DFT results

Within MACE-MPA-0 (machine-learned potential), tetragonal Bi2ScBa7O2 (I4/mmm) is found to have a G_VRH of 11.79 GPa, an isotropic Young's modulus in the Voigt–Reuss–Hill (VRH) scheme of 29.35 GPa, a single-crystal elastic constant C11 of 43.02 GPa, a single-crystal elastic constant C12 of 15.93 GPa, a single-crystal elastic constant C13 of 10.89 GPa and a single-crystal elastic constant C33 of 22.24 GPa.
Co6PtNi (Pmm2) was studied in MACE-MPA-0 (machine-learned potential), where its bulk modulus equals 208 GPa.
tetragonal Ti5Te4 (I4/m) (-1% uniaxial strain along [110]) was studied in PET-MAD-S 1.6 (machine-learned potential), where its V/N equals 22 Å^3/atom. Experimentally, unstrained Ti5Te4 (I4/m) has a volume of 21.65 Å³/atom (diffraction).
trigonal Hg2MgF6 (P-31m) was studied in PBEsol, where its ρ equals 7.115 g/cm3, its average nearest-neighbor distance ⟨dNN⟩ equals 2.086 Å, its unit cell dimension a equals 5.679 Å, its c lattice constant equals 4.508 Å and its mean Hg-site bond distance (CN = 6) equals 2.314 Å.
tetragonal AlCo4Ti5 (P4/mmm) (-1% biaxial strain in the (110) plane) was studied in EAM (force field) (remark: doubtful: it relaxed to a cell whose proportions differ from the given one's by over 8%), where its V/N equals 15 Å^3/atom.
LaPdInGa2 (Imm2) (+4.5% biaxial strain in the (100) plane) was studied in r2SCAN, where its V/N equals 23 Å^3/atom.
Within optB88-vdW, tetragonal CS2 (P4_2/mnm) (at 1.5 GPa) is found to have an electron effective mass of 0.95 m₀.
Within r2SCAN, cubic AlCu4 (P2_13) (-2% biaxial strain in the (110) plane) is found to have a V/N of 12 Å^3/atom.
Within PET-MAD-S 1.6 (machine-learned potential), HfTi4N5 (I4/mmm) is found to have a formation enthalpy of -2.0 eV/atom.
Within PBEsol, cubic Ni2Ta (Fd-3m) is found to have a density of states within about 0.2 eV of the Fermi energy of 1.397 states/eV per atom, a G_VRH of 110.0 GPa, an isotropic Young's modulus in the Voigt–Reuss–Hill (VRH) scheme of 287.6 GPa, a single-crystal elastic constant C11 of 362.1 GPa, a single-crystal elastic constant C12 of 193.0 GPa and a single-crystal elastic constant C44 of 131.1 GPa.
trigonal BiTaSrO6 (P312) was studied in r2SCAN, where its formation enthalpy equals -2.4 eV/atom.
Within PBEsol, rhombohedral Zn2Hg2CdS5 (R3m) is found to have a single-crystal elastic constant C33 of 122.0 GPa, a single-crystal elastic constant C44 of 18.08 GPa, a VRH Poisson's ratio of 0.356, a vL (polycrystal) of 3.966 km s⁻¹, a transverse acoustic velocity vT in polycrystalline form of 1.875 km s⁻¹ and an elastic Debye temperature θD of 222.0 K.
Within PBEsol, monoclinic Al3Ag4Co (Pm) (on the lattice of CoAg4Cu3) is found to have a density of states within about 0.4 eV of the Fermi energy of 0.461 states/eV per atom and a max. atomic spin moment ms of 0.596 μ_B.
mitrofanovite Pt3Te4 (at 1 GPa) was studied in MACE-MPA-0 (machine-learned potential), where its V/N equals 24 Å^3/atom. In experiments on Pt3Te4 (R-3m) at ambient pressure, the volume is 23.21 Å³/atom (diffraction).
orthorhombic Hg2Zn3S4Te (Imm2) was studied in r2SCAN, where its computed electronic band gap equals 0.2 eV.
Within PBEsol, HoCo3Cu2 (P6/mmm) is found to have a formation enthalpy of -0.1 eV/atom.
monoclinic HfSnSSe3 (Pm) (on the lattice of SnTiSSe3) was studied in r2SCAN+rVV10, where its average nearest-neighbor distance ⟨dNN⟩ equals 2.599 Å and its mean Hf-site bond distance (CN = 6) equals 2.624 Å.
tetragonal SnZn3Ir4 (I4/mmm) was studied in HSE06, where its minimum optical phonon frequency ω_min at the Γ point (imaginary modes negative) equals 102.3 cm^-1.
Within r2SCAN+SOC, monoclinic Ta2Ti3N4 (C2/m) (at 4 GPa) is found to have a computed electronic band gap of 0.0 eV.
Within HSE12, orthorhombic CoCd4 (Ibam) is found to have a computed electronic band gap of 0.0 eV.
LaIrSn2 (Cmcm) was studied in r2SCAN, where its ρ equals 9.411 g/cm3, its average nearest-neighbor distance ⟨dNN⟩ equals 2.806 Å, its unit cell dimension a equals 4.570 Å, its cell parameter along the b axis equals 18.98 Å, its c lattice constant equals 4.627 Å and its mean distance between the Sn site and its first-shell neighbors equals 2.704 Å.
monoclinic Zn4Pd4ScYSr2 (C2/m) was studied in BLYP (remark: doubtful: it includes the strain energy of another functional's geometry), where its formation enthalpy equals -0.7 eV/atom.
Within r2SCAN+rVV10, CoPtNiSi3 (Pmm2) (-1.2% uniaxial strain along [100]) is found to have a V/N of 13 Å^3/atom.
Within rev-vdW-DF2, trigonal ReTiSe4 (P-3m1) is found to have a computed electronic band gap of 0.0 eV.